Crystal  Space group  Case  Functional  Calculated electronic band gap [eV]  observed
titanite-type MnSi<sub>2</sub>O<sub>5</sub>  -  spins antiparallel between neighbouring (001) planes  PBE0  5.9  -
SrHgPBr  #25  uniaxially strained by -2% along [010]  DFT-LDA  0.2  -
Ca2AsCl  P3m1  +3% biaxial strain in the (0001) plane, other dimensions held  HSE06@PBE  2.4  -
ordered Si<sub>2.5</sub>Ge<sub>0.5</sub>N<sub>4</sub>  #6  -0.75% isotropic strain within the (001) plane  HSE06@PBE  5.5  -
Sr2ZrTiO6  Amm2  -  DFT (PBEsol)  2.4  -
WSeTe  #187  -0.5% isotropic strain within the (0001) plane  DFT-LDA  0.7  -
BaCd<sub>2</sub>P<sub>2</sub>  #164  +1% isotropic strain within the (11-20) plane  GW (G₀W₀@PBE)  1.0  unstrained BaCd2P2 (P-3m1): band gap = 1.46 eV (powder, photoluminescence)
In<sub>3</sub>Sn  #59  -  DFT (PBEsol)  0.0  In3Sn (I4/mmm): band gap = 0 eV (a metal, no gap)
TiNb<sub>4</sub>Ru<sub>5</sub>  #123  shear strain of +3.6% between the [001] and [100] directions  WC  0.0  -
Li<sub>2</sub>HfO<sub>3</sub>  #12  biaxially strained by +3% in the (001) plane, cell otherwise fixed  HSE06@PBE  5.9  -
Cs<sub>2</sub>AgSbCl<sub>6</sub> double perovskite  #225  +2% isotropic strain within the (110) plane  r2SCAN meta-GGA  1.6  -
Zn<sub>2</sub>SnSiO<sub>6</sub>  #14  -  DFT (PBEsol)  2.1  -
Ga<sub>2</sub>AlN<sub>3</sub>  #156  at 8 GPa  HSE06@PBE  4.0  Ga2AlN3 (alloy, P63mc): band gap = 4.09 eV (film, photoluminescence peak)
ordered Bi<sub>2</sub>Te<sub>0.5</sub>Se<sub>0.5</sub>  #164  -  r2SCAN+D3(BJ)  0.0  -
ordered Si<sub>0.5</sub>Ge<sub>2.5</sub>N<sub>4</sub>  #6  +1.5% isotropic strain within the (010) plane  GLLB-SC  3.7  -
BaPbAl<sub>4</sub>Te<sub>8</sub>  #89  -3% isotropic strain within the (001) plane  vdW-DF-cx  1.5  -